First-principles data

crystal  symmetry  system  measured  theory  volume [Å³ per atom]
SrCaCu2Si2  P4mm  -  -  rev-vdW-DF2  20.4
vaterite CaCO<sub>3</sub> (Ama2 model)  -  -  volume = 12.22 Å³/atom (diffraction)  GGA-PBEsol  12.2
Pt3Cd2  C2/m  -  -  optB88-vdW  17.2
tetragonal Ca-Zr-Pt compound CaZrPt<sub>2</sub>  P4/mmm  -  -  AM05  19.9
rhombohedral Mg<sub>2</sub>Pb<sub>3</sub>S<sub>3</sub>Se<sub>2</sub>  R-3m  -  -  GGA-PBEsol  23.5
monoclinic AgAlSSe  Pm  -  -  r2SCAN+D3(BJ)  22.1
trigonal Cs<sub>2</sub>ZrCl<sub>6</sub> (cesium zirconium chloride)  P-3m1  +1% strain applied along the [1-100] axis  unstrained Cs2ZrCl6 (Fm-3m): volume = 31.31 Å³/atom (diffraction)  PET-OMAD-S (machine-learned potential)  30.2
orthorhombic Ni-Cu-Al compound NiCuAl  Cmcm  (010) plane strained biaxially by +1.2%  -  HSE  12.0